DFT results

crystal  symmetry  experiment  theory  volume [Å³ per atom]
orthorhombic O5Ta2  Pmmn, no. 59  O5Ta2 (Pmmm): volume 12.73 Å³/atom (diffraction)  r2SCAN  13.8
rhombohedral Ga3Li2Mg  R-3m, no. 166  -  r2SCAN  16.6
monoclinic I8Li3NaZn2  P2_1/m, no. 11  -  r2SCAN+rVV10  32.4
cubic Ge12Pt4Y  Im-3, no. 204  -  r2SCAN  18.9
hexagonal FeRu3  P6_3/mmc, no. 194  -  r2SCAN  13.1
monoclinic Al3Dy2La10Sn  Pm, no. 6  -  r2SCAN  30.5
hexagonal Cl3La  -  -  r2SCAN+rVV10  26.3
monoclinic BiCaNaSe3  C2/m, no. 12  -  r2SCAN+rVV10  26.2
triclinic I6Rb2SbTl  P-1, no. 2  -  r2SCAN+rVV10  45.9
triclinic Na2O7S2  P-1, no. 2  volume 12.47 Å³/atom (diffraction)  r2SCAN  12.7
cubic H2Sr  Fm-3m, no. 225  H2Sr (Pnma): volume 14.93 Å³/atom (293 K, diffraction)  HSE06  16.8
monoclinic AsO3Sb  Cc, no. 9  AsO3Sb (P21/c): volume 16.22 Å³/atom (diffraction)  rev-vdW-DF2  16.9
monoclinic P2S6SnSr  P2_1, no. 4  -  r2SCAN+rVV10  23.3
monoclinic CuLaSe2  P2_1/c, no. 14  volume 23.06 Å³/atom (diffraction)  r2SCAN+rVV10  22.9
rhombohedral Ba2BrP  R-3m, no. 166  -  r2SCAN+rVV10  36.8
orthorhombic Cl4Cs2SeZr  Cmcm, no. 63  -  r2SCAN  37.3
cubic KLi3Se4Ti  P-43m, no. 215  -  r2SCAN+rVV10  28.3
rhombohedral As3Lu2O12Rb3  R-3c, no. 167  -  r2SCAN  16.9
hexagonal ordered Ge0.5Si0.5As  P6_3/mmc, no. 194  -  r2SCAN+rVV10  23.3
CdInGaSe4  I-4  -  r2SCAN  27.4
orthorhombic I4MnNi  Imma, no. 74  -  r2SCAN+U  33.1
orthorhombic RaS  Cmcm, no. 63  -  rev-vdW-DF2  32.5
triclinic GaHg2ITe3  P1, no. 1  -  r2SCAN+rVV10  34.2
hexagonal GaNaOSe  P-62m, no. 189  -  r2SCAN  24.0
D0c AlPt3  -  -  r2SCAN  14.8
monoclinic AlBi2O8Re  Pm, no. 6  -  r2SCAN  15.1
Na2CuBN2  I4/mmm  -  HSE06  13.7
RbPb2F5  Immm  -  HSE06  19.3
trigonal O2SeTl6  P31m, no. 157  -  r2SCAN+rVV10  25.6
CsCl-type MgRh  Pm-3m  volume 14.88 Å³/atom (diffraction)  r2SCAN  14.8
cubic Nb7Pt  F4_132, no. 210  -  r2SCAN  17.8
Ba4SnS4F4  I-42m  -  r2SCAN  25.2